Simulation summary

formula & space group & experimental value & method & lattice constant a [Å] \\
\hline
SmRh$_2$ & Fd-3m & a = 7.537 Å (powder X-ray diffraction at room temperature) & OFR2 & 7.514 \\
TbN (terbium(III) nitride) & Fm-3m & a = 4.92 Å & r²SCAN+D4 & 4.914 \\